When C3H5AuClN [P21/m] is calculated with r2SCAN+rVV10 (remark: doubtful), the effective mass of electrons is 2.43 mₑ. When BAl₃P₃As [P3m1, trigonal] is calculated with PBEsol+D3, the atomic volume is 18.8 Å^3/atom. When Hf₈Ru₃Ni [P4/mmm, tetragonal] is calculated with PET-OMat-S (machine-learned potential), the Hill-averaged shear modulus GH is 60.67 GPa, the modulus of elasticity (Hill average) is 159.5 GPa, the elastic modulus C11 is 265.4 GPa, the elastic modulus C12 is 84.75 GPa, the elastic modulus C13 is 98.68 GPa and the elastic modulus C33 is 201.2 GPa. We ran DFT-LDA on L12 FePd₃ (ε_[110] = -0.8%, uniaxial) and found that its density of states within about 0.2 eV of the Fermi energy is 1.042 states/eV per atom, its average vF is 2.533 10⁵ m/s, its spin polarization P close to the Fermi level is -55.13 %, its maximum local spin moment is 3.216 μ_B, its energy difference ΔE with respect to the unstrained lattice is 0.719 meV atom⁻¹ and its tension-positive uniaxial stress is -2.074 GPa. Experimentally, unstrained FePd3 (AuCu3 type, Pm-3m) has an ordered moment of 2.73 μB (for Fe, literature value, atomic order possibly incomplete). We ran DFT (PBEsol) on Zr₅Zn₂Al [I4/mmm, tetragonal] and found that its theoretical energy band gap is 0.00 eV. When ZrTaRu2 [P4/mmm] is calculated with r2SCAN+D3(BJ)-ATM, the atomic volume is 16.4 Å^3/atom. We ran r2SCAN meta-GGA on NbS (niobium monosulfide) [P4/nmm, tetragonal] and found that its atomic volume is 15.9 Å^3/atom. In experiments on NbS (P-6m2), the volume is 15.55 Å³/atom (diffraction). When CdTl₄P₄Se [R3m, rhombohedral] is calculated with PET-MAD-S 1.6 (machine-learned potential), the Hill-averaged shear modulus GH is 20.93 GPa, the modulus of elasticity (Hill average) is 55.44 GPa, the elastic modulus C11 is 88.59 GPa, the elastic modulus C12 is 37.89 GPa, the elastic modulus C13 is 31.70 GPa and the elastic modulus C33 is 94.41 GPa. We ran PET-MAD-S 1.6 (machine-learned potential) on 1T-titanium diselenide [P3̄m1, trigonal] (remark: doubtful: it includes the strain energy of another functional's geometry) and found that its energy relative to the R3̄m phase is -0.76 meV atom⁻¹. When YSb2O4Cl [P4/mmm] is calculated with r2SCAN meta-GGA, the hole effective mass mh* harmonically averaged over directions is 0.786 mₑ, the Hill-averaged shear modulus GH is 46.28 GPa, the modulus of elasticity (Hill average) is 117.6 GPa, the elastic modulus C11 is 197.8 GPa and the elastic modulus C12 is 107.5 GPa. When CoPtCu₆ [P6̄m2, hexagonal] is calculated with HSE06 hybrid DFT, the lowest zone-centre optic mode frequency (negative when imaginary) is -277.4 1/cm. When calcite-type indium borate is calculated with DFT-LDA, the hole effective mass mh* harmonically averaged over directions is 1.522 mₑ. We ran rVV10 on FeV₂TeO₅ [Cm, monoclinic] and found that its avg. NN distance at the O site (3 neighbors) is 1.997 angstrom. We ran DFT (PBEsol) on SrSbVO₅ [P1̄, triclinic] (biaxially strained by -1% in the (100) plane) and found that its atomic volume is 15.2 Å^3/atom. We ran DFT-LDA on Ti₂SiGeO₈ [I4̄m2, tetragonal] (lattice parameters set to Hf₂SiGeO₈ values) and found that its theoretical direct band gap is 2.300 eV. We ran r2SCAN+D3(BJ) on TaSn₃S₂Se₆ [P3m1, trigonal] (at 4.5 gigapascals) and found that its unit-cell parameter a is 3.646 angstrom, its length of lattice vector c is 23.05 angstrom, its crystallographic density Dx is 6.725 g/cm3, its nearest-neighbor distance averaged over all atoms is 2.608 angstrom, its minimum first-shell coordination distance d_min of Sn is 2.560 angstrom and its distance from Sn to its farthest first-shell neighbor is 2.653 angstrom. We ran DFT-LDA on U₂OsC₂ [I4/mmm, tetragonal] and found that its magnetic moment is 0.00 μB/atom. We ran PBEsol+D3 on Mg₂Hg₂S₃Se [R3m, rhombohedral] (remark: doubtful: it includes the strain energy of another functional's geometry) and found that its E_f is -0.83 eV per atom. When Ti5Ru4Al [P4/mmm] is calculated with MACE-MPA-0 (machine-learned potential) (remark: without LO-TO splitting), the maximum zone-center phonon frequency (no LO-TO splitting) is 334 1/cm. When MnCo₃Pt₂Ni₂ [P4̄m2, tetragonal] is calculated with r2SCAN meta-GGA, the atomic volume is 12.4 Å^3/atom. We ran DFT (PBEsol) on D022 TaPd₃ [I4/mmm, tetragonal] (at 20 gigapascals) and found that its atomic volume is 13.9 Å^3/atom. In experiments on TaPd3 (I4/mmm) at ambient pressure, the volume is 15.01 Å³/atom (diffraction). When Cu₂HgSnS₂Te₂ [Fmm2, orthorhombic] is calculated with SCAN+rVV10, the atomic volume is 25.0 Å^3/atom. When CoPd₃ [R3̄m, rhombohedral] is calculated with HSE06 hybrid DFT, the theoretical energy band gap is 0.00 eV. When AsF₄ [P1, triclinic] is calculated with r2SCAN+D3(BJ), the hole effective mass mh* harmonically averaged over directions is 4.098 mₑ. We ran r2SCAN meta-GGA on Ti₅Co₄Al [P4/mmm, tetragonal] ((110) plane strained biaxially by -3%, remaining dimensions unchanged) (remark: doubtful) and found that its magnetic moment is 0.42 μB/atom. We ran DFT (PBEsol) on W₂Mo₂P₅As₃ [Cm, monoclinic] (at 3 gigapascals) and found that its density of states within about 0.4 eV of the Fermi energy is 0.213 states/eV per atom. We ran DFT (PBEsol) on Y₄V₃GaO₁₂ [P1̄, triclinic] and found that its atomic volume is 10.9 Å^3/atom. When MnRu₂As [P4/mmm, tetragonal] (120-degree spiral spin configuration) is calculated with DFT (PBEsol), the magnetic moment is 0.00 μB/atom. When AlIn₃Br₁₂ [C2, monoclinic] (biaxially strained by +1.6% in the (100) plane) is calculated with rev-vdW-DF2, the energy difference ΔE with respect to the unstrained lattice is 2.141 meV atom⁻¹ and the mean in-plane stress (negative in compression) is 0.772 GPa. We ran MS0 on C₁₄H₈N₂Se₃ [Pca2₁, orthorhombic] (at 2 gigapascals) and found that its effective mass of electrons is 2.61 mₑ. When SrCa₃Au₄ [P3m1, trigonal] is calculated with PET-OMAD-S (machine-learned potential), the Hill-averaged shear modulus GH is 9.33 GPa, the modulus of elasticity (Hill average) is 25.50 GPa, the elastic modulus C11 is 76.02 GPa, the elastic modulus C12 is 59.52 GPa, the elastic modulus C13 is 18.74 GPa and the elastic modulus C33 is 23.11 GPa. We ran AM05 on TaFeNi2 [P4/mmm] and found that its E_f is -0.27 eV per atom.